Crystal & Symmetry & System & Method & Remark & Result & experiment \\
\hline
PtNi$_{4}$ & C2/m & - & EAM (force field) & - & lowest optical phonon at the zone centre (negative if imaginary) 102.8 cm⁻¹ & - \\
NiP & Pbca & - & DFT-PBEsol & - & density of states within about 0.4 eV of the Fermi level 0.373 states/eV per atom & - \\
HfPtSe$_{2}$Te$_{2}$ & - & Te$_{\mathrm{Se}}^{0}$ center (next to 1 Hf and 2 Pt) in a sheet, supercell size: 36 atoms & DFT-PBE & doubtful & work function 4.31 eV & - \\
CoNi$_{3}$Si$_{8}$ & Pmmm & Pt$_{\mathrm{Ni}}$ center (site 2 of 2), site fraction 1/6 & DFT-PBEsol & - & density of states within about 0.4 eV of the Fermi level 0.189 states/eV per atom & - \\
Cs$_{3}$CuO & P6$_{3}$/mmc & - & DFT-PBEsol & - & volume 37.3 Å³/atom & - \\
Ag(1 1 1) surface & - & 7.0 Å thick & PBE+D3 & - & work function 4.46 eV & work function = 4.46 eV ((111) face) \\
CsPb2Br5 & I4/mcm & neutral Cs vacancy, 32-atom cell, from the pure elements & PET-MAD-S 1.6+D3(BJ) (machine-learned potential) & - & formation energy 4.46 eV & - \\
PbSb$_{2}$Te$_{4}$ & R$\bar{3}$m & freestanding sheet, 1-layer & DFT (LDA) & - & cleavage energy 0.31 J/m2 & - \\